First-principles data

* KMg4As3 (space group R-3m, no. 166): PBE ΔHf -0.65 eV per atom
* Li2BaSi (space group Pmmn): r2SCAN ΔHf -0.34 eV per atom
* Rb2(N3)Br (space group I4/mcm): r2SCAN ΔHf -0.78 eV per atom
* sodamide (space group Ama2, no. 40): r2SCAN+rVV10 ΔHf -0.42 eV per atom [experimental value: NaNH2 (Fddd): formation enthalpy -28.4 kcal/mol (298 K)]
* SnTa2O6 (space group C2/c, no. 15): r2SCAN ΔHf -2.75 eV per atom
* Fe3Rh2Ge (space group P-3m1, no. 164): r2SCAN+rVV10 ΔHf -0.28 eV per atom
* Sc2O2S (space group P-3m1): r2SCAN ΔHf -3.34 eV per atom [experimental value: Sc2O2S (hexagonal, P63/mmc): formation enthalpy -1828 kJ/mol (298 K)]
* alpha-Na3PO4 (space group P-421c), no spin: r2SCAN ΔHf -2.37 eV per atom [experimental value: Na3PO4 (P-421c): formation enthalpy -1925 kJ/mol (298 K)]
* GeSi (space group P6_3mc, no. 186): r2SCAN ΔHf 0.02 eV per atom
* Lu2ZrSb2 (space group P4/nmm, no. 129): r2SCAN+rVV10 ΔHf -1.00 eV per atom
* ScSnCl4F (space group C2, no. 5): r2SCAN+rVV10 ΔHf -2.26 eV per atom
* In2SbTe (space group R-3m): r2SCAN ΔHf -0.25 eV per atom
* Ba3Ni4P4H2 (space group I4/mmm): r2SCAN ΔHf -0.81 eV per atom
* sodium magnesium hydride (space group R-3c, no. 167): r2SCAN ΔHf -0.30 eV per atom [experimental value: NaMgH3 (Pnma): formation enthalpy -0.301 eV per atom (from hydrogen's equilibrium pressures)]
* RbLiS (space group Pnma): r2SCAN ΔHf -1.37 eV per atom
* ZrW3Tc4 (space group Im-3m, no. 229): PBEsol ΔHf -0.09 eV per atom
* La3Ir4Ga4 (space group I-43m, no. 217): r2SCAN ΔHf -0.81 eV per atom
* Zr3ReIn2 (space group P4/mmm): r2SCAN ΔHf -0.37 eV per atom
* K2MoS2 (space group R-3): PBEsol ΔHf -0.66 eV per atom
* WGaAl4 (space group P6_322, no. 182): r2SCAN ΔHf -0.10 eV per atom
* BaNbVO6 (space group Pc, no. 7): r2SCAN ΔHf -2.95 eV per atom
* MoP2 (space group P-6m2): r2SCAN ΔHf -0.55 eV per atom
* Ca2Mg14Ag3 (space group R-3m): PBEsol ΔHf -0.14 eV per atom
* padmaite (BiPdSe): r2SCAN ΔHf -0.41 eV per atom
* SnSeS (space group P-3m1, no. 164): r2SCAN+rVV10 ΔHf -0.47 eV per atom
* CrOsAs4 (space group P2/m, no. 10): r2SCAN ΔHf -0.25 eV per atom
* TaIr (space group I4_1/amd, no. 141): r2SCAN ΔHf -0.57 eV per atom
* Tl4BS3Br (space group Cm): PBEsol ΔHf -0.44 eV per atom
* LaNiPb (space group I4_1md, no. 109): r2SCAN ΔHf -0.45 eV per atom
* Ba(N3)Cl (space group P21/m): HSE06 ΔHf -0.92 eV per atom
* CaGa2 (space group Imma, no. 74): r2SCAN ΔHf -0.58 eV per atom [experimental value: CaGa2 (P63/mmc): formation enthalpy -116 kJ/mol (give or take 0.05, at 298 K, by liquid-gallium solution calorimetry)]
* Hf2Ru3Si (space group P6_3/mmc, no. 194): PBE ΔHf -0.61 eV per atom